Compound  Symmetry  Case  Functional  Result  measured
wurtzite-stannite CdCu2Se4Si  -  -  GW (G0W0 from r²SCAN)  calculated lowest direct bandgap 1.61 eV; calculated band gap with SOC 1.59 eV; calculated lowest direct energy gap with spin–orbit effects 1.59 eV  -
Ca4PS2  Cmcm  -  r²SCAN+rVV10  calculated lowest direct bandgap 0.50 eV  -
F2N4Sr5Ta  Amm2  -  HSE06  calculated lowest direct bandgap 1.34 eV; calculated band gap with SOC 1.01 eV  -
Ag2BaHg2O4  P4/nbm  -  GW (G0W0 from r²SCAN)  calculated lowest direct bandgap 2.88 eV; calculated band gap with SOC 2.38 eV; calculated lowest direct energy gap with spin–orbit effects 2.79 eV  -
geikielite (MgTiO3)  R-3  on the r2SCAN structure  evGW0  calculated lowest direct bandgap 6.26 eV  band gap 3.7 eV (geikielite)
As2CuIn3Te2  P-4m2  -  GW (G0W0 from HSE06)  calculated lowest direct bandgap 0.64 eV  -
C16H20Fe4MoN4O20  I-42m  -  HSE06  calculated lowest direct bandgap 0.44 eV  -
zircon-type yttrium vanadate  -  at the r2SCAN geometry  G0W0 from r²SCAN, plus r²SCAN's shift by spin-orbit coupling  calculated lowest direct bandgap 4.97 eV  optical gap 3.78 eV (at an unstated temperature, by optical absorption, on a single crystal)
Ruddlesden-Popper distrontium titanate  -  at the r2SCAN geometry  evGW0  calculated lowest direct bandgap 4.53 eV  -